Simulation summary

[SevenNet-0 (machine-learned potential)] SrFCl (P63/mmc): formation energy from the elements = -3.22 eV per atom
[HSE06] rocksalt PbSe(110) slab (Fm-3m), slab thickness = 17.6 Å: calculated bandgap energy = 1.35 eV; vs observed: bulk PbSe (Fm-3m): band gap 0.27 eV (powder, diffuse reflectance)